We ran PET-OMat-S (machine-learned potential) on MgHgPb2As4 (C2) and found that its cell volume per atom is 30.8 Å^3/atom.

When Cu2HgGeTe2S2 (Pmn21) is calculated with DFT-PBEsol, the cell volume per atom is 23.7 Å^3/atom.

We ran DFT-PBEsol on Ni4Cu5 (I4/mmm) and found that its cell volume per atom is 10.8 Å^3/atom.

We ran EAM (force field) on Al6 Co1 Ni1 Ta4 (P2/m) (remark: doubtful: it relaxed to a cell whose proportions differ from the given one's by over 8%) and found that its cell volume per atom is 16.0 Å^3/atom.

When Ni3Al2ZnGa (C2/m) is calculated with DFT-PBEsol, the cell volume per atom is 13.0 Å^3/atom.

We ran DFT-r2SCAN on ScYAsBi (R3m) and found that its cell volume per atom is 25.7 Å^3/atom.

We ran r2SCAN+SOC on ordered Zr0.75Ti0.25N (I4/mmm) and found that its cell volume per atom is 11.5 Å^3/atom.

We ran SevenNet-0 (machine-learned potential) on Ni3 Ru5 (P-6m2) and found that its cell volume per atom is 12.9 Å^3/atom.

Measurements on O5 Ta1 V1 (Pnma) find a volume of 16.19 Å³/atom (diffraction). We ran TPSS on O5 Ta1 V1 (P4/n) and found that its cell volume per atom is 13.6 Å^3/atom.

When In1 S3 Y1 (Cm) is calculated with r2SCAN+D3(BJ), the cell volume per atom is 25.3 Å^3/atom.

We ran PET-MAD-S 1.6 (machine-learned potential) on S1 Se2 Zn3 (I-4m2) and found that its cell volume per atom is 21.6 Å^3/atom.

When RbAuSeS2 (C2/c) is calculated with PET-MAD-S 1.6+D3(BJ) (machine-learned potential), the cell volume per atom is 27.5 Å^3/atom.

When WMo2NbC4 (Imm2) is calculated with MACE-MPA-0 (machine-learned potential), the cell volume per atom is 10.6 Å^3/atom.

When C6 Hf2 Nb3 Ti1 (C2/m) is calculated with DFT-r2SCAN, the cell volume per atom is 11.5 Å^3/atom.

When ScPd6Ge2 (P-62m) is calculated with PET-OMAD-S (machine-learned potential), the cell volume per atom is 15.1 Å^3/atom.

When Ba1 Bi1 Sr1 (P4/nmm) is calculated with DFT-PBEsol, the cell volume per atom is 40.8 Å^3/atom.

We ran DFT-r2SCAN on Cu4 Ni4 Pt1 (I4/mmm) and found that its cell volume per atom is 11.4 Å^3/atom.

When Pd1 Zn5 (Amm2) is calculated with DFT-HSE06, the cell volume per atom is 14.5 Å^3/atom.

We ran PET-MAD-S 1.6 (machine-learned potential) on In4Ag3AuAs8 (P-1) (remark: doubtful: it relaxed to a cell whose proportions differ from the given one's by over 8%) and found that its cell volume per atom is 22.9 Å^3/atom.

When Cr1 Ga3 Ti4 (I4/mmm) is calculated with DFT-PBEsol, the cell volume per atom is 14.7 Å^3/atom.

We ran DFT-r2SCAN on Cs3 H8 Pd2 Rb1 (P-4) and found that its cell volume per atom is 23.7 Å^3/atom.

We ran DFT-PBEsol on AlGa4NP4 (P1) and found that its cell volume per atom is 17.9 Å^3/atom.

We ran DFT-PBEsol on Au3 Cu2 (C2/m) and found that its cell volume per atom is 14.9 Å^3/atom.

We ran SevenNet-0 (machine-learned potential) on Al1 Pd2 Y2 (P4/mbm) and found that its cell volume per atom is 21.6 Å^3/atom.